Computed values

When AuSr2Sb in Fm-3m is calculated with DFT-HSE06, the theoretical band gap is 0.9 eV.
When Zn8Se7S in F-43m is calculated with DFT-HSE06, the theoretical band gap is 2.5 eV.
We ran DFT-HSE06 on Au2GeO3 in P212121 and found that its theoretical band gap is 1.7 eV.
We ran DFT-HSE06 on Ta3LaO9 in Pnma and found that its theoretical band gap is 4.3 eV. As measured, Ta3LaO9 (perovskite) has a band gap of 3.87 eV.
When ZnMgGe in F-43m is calculated with DFT-HSE06, the theoretical band gap is 0.0 eV.
When SnGa4Sb2Te in I-42m is calculated with r2SCAN+rVV10, the theoretical band gap is 0.4 eV.
We ran r2SCANh on Y3NTe3 in P21/c and found that its theoretical band gap is 2.0 eV.
We ran evGW0 on 1T-ZrS2 and found that its theoretical band gap is 2.0 eV. Experimentally, ZrS2 (P-3m1) has a band gap of 1.7 eV.
When cubic double perovskite NbAlSr2O6 is calculated with DD-r2SCANH with spin-orbit coupling, the theoretical band gap is 5.5 eV.
We ran DFT-r2SCAN on Mn5Rh2 in C2/m and found that its theoretical band gap is 0.0 eV.
We ran DFT-HSE06 on VSn4Cd3Ag8Se12S4 in Cm and found that its theoretical band gap is 0.5 eV.
We ran DFT-HSE06 on Ca4Zr3NbV8O32 in I-42m and found that its theoretical band gap is 1.3 eV.
When Lu3NbO7 in C2221 is calculated with DFT-HSE06, the theoretical band gap is 4.3 eV. Measurements on Lu3NbO7 (alloy, Fm-3m) find a band gap of 3.8 eV (absorption edge in optical transmission).
We ran evGW0 on Zn12Mg3CaS16 in I-43m and found that its theoretical band gap is 4.2 eV.
When Y3InO6 in Ia-3 is calculated with DFT-HSE06, the theoretical band gap is 4.0 eV. Experimentally, Y1.5In0.5O3 (alloy, Ia-3) has a band gap of 4.7 eV (film, UV-vis transmission).
When BaB4S7 in Pmn21 is calculated with DFT-HSE06, the theoretical band gap is 3.8 eV.